First-principles data

compound; symmetry; case; functional; remark; result; lab value
CoRuZrHf (110) surface; F-43m; film 4.5 angstroms in thickness; DFT-PBEsol; -; work function Φ 4.0 eV; -
cesium hexafluoroiodate(V); R-3; -; DFT-PBEsol; doubtful; directionally averaged hole effective mass (harmonic mean) 3.971 m0; -
Zr2N2O (101) surface; I4/mmm; film 11.3 angstroms in thickness; DFT-r2SCAN; -; γ_surf 1.1 J/m²; -
Zn2AgSc (110) surface; Fm-3m; film 13.5 angstroms in thickness; DFT-r2SCAN; -; "nearest-neighbor distance averaged over all atoms 2.728 Å; slab thickness d between the centres of the outermost atoms 11.59 Å; shortest interatomic distance d_min 2.674 Å"; -
CuY2Mg2; C2/c; V_{Mg}^×, 30-atom simulation cell; DFT-r2SCAN; -; D(E) averaged from about 0.4 eV below to about 0.4 eV above EF 0.821 states/eV per atom; -
Ti8C2N; C2/m; -; LDA (VWN); -; D(E) averaged from about 0.4 eV below to about 0.4 eV above EF 0.945 states/eV per atom; -
Zn4Rh5Si; P4/mmm; -; SevenNet-0 (machine-learned potential); -; bulk modulus B0 194 GPa; -
Fr6H2BrF3; Cm; -; DFT-r2SCAN; -; mean atomic volume 35 Å³/atom; -
TlK2AsCl6; R3; Tl_{i}^×, 30-atom simulation cell; DFT-r2SCAN; -; greatest distance moved by any host atom 1.609 Å; -
chalcopyrite copper aluminum diselenide; I-42d; Mn_{Al}, 1 out of 8; DFT-r2SCAN; -; "theoretical largest Eg near the Fermi energy 1.428 eV; theoretical electronic gap between occupied and empty levels 0.000 eV"; undoped CuAlSe2 (I-42d): band gap 2.67 eV (295 K)
Al2CuCoRu2 (110) surface; P4/mmm; film 6.1 angstroms in thickness; DFT-r2SCAN; doubtful; magnetic moment per atom 0.4 μB/atom; -
molybdenum tribromide; Pmmn; V_{Mo}^×, 32-atom simulation cell; DD-r2SCANH; -; "net spin magnetisation per cell 0.000 Bohr magnetons; max. atomic spin moment ms 2.248 Bohr magnetons"; -